First-principles data

[GGA-PBEsol] Cd6S3Te2Se (P31m): calculated bandgap = 0.18 eV
[GGA-PBEsol] O₃PbRb₂ (Cmcm), +0.8% [100] uniaxial strain: calculated bandgap = 1.29 eV
[LDA (VWN)] anatase hafnium(IV) oxide (I4₁/amd): calculated bandgap = 4.29 eV [expt.: HfO2 (monoclinic, P21/c): band gap = 5.7 eV]
[GGA-PBE] SrPbZr2O6 (I-42m), +1.5% biaxial strain in the (001) plane: calculated bandgap = 3.35 eV
[HSE06@PBE] PbF₂ (plumbous fluoride) (Fm3̄m): calculated bandgap = 5.68 eV [expt.: band gap = 5.0 eV (CaF2 type, approximate)]
[HSE06@PBE] CsAlO₂ (caesium aluminate) (Fd3̄m): calculated bandgap = 6.22 eV
[HSE] cinnabar (HgS) (P3221), -1% biaxial strain in the (0001) plane: calculated bandgap = 1.93 eV [expt.: unstrained HgS (P3121): band gap = 2.0 eV (red form)]
[HSE06@PBE] F₁₄GeSiTl₆ (Cmmm), P = 6 GPa: calculated bandgap = 4.34 eV
[PBE+D4] Al₂GaN₃ (Cm): calculated bandgap = 3.23 eV [expt.: Al2GaN3 (alloy, P63mc): band gap = 4.87 eV (film, optical transmittance and reflectance)]
[GGA-PBE] AlB3P4 (P-43m), +1.5% uniaxial strain along [111]: calculated bandgap = 0.80 eV
[LAK] NiS (Fm-3m): calculated bandgap = 0.31 eV [expt.: NiS (hexagonal NiAs-type, low-temperature phase, P63/mmc): band gap = 0.15 eV (single crystal, optical reflectivity)]
[r²SCAN] HfTa3O8 (Immm): calculated bandgap = 0.00 eV
[GGA-PBE] TiMn3O6 (R3): calculated bandgap = 0.44 eV
[RPBE] CoFeNi (P3m1), shear strain of +3.6% between the [0001] and [11̄00] directions: calculated bandgap = 0.00 eV
[LDA] AlGaMgS₄ (R3m): calculated bandgap = 0.36 eV
[GGA-PBEsol] 2H-carborundum (P6₃mc), -0.5% [112̄0] uniaxial strain: calculated bandgap = 2.06 eV [expt.: unstrained SiC (2H, P63mc): band gap = 3.3 eV (indirect)]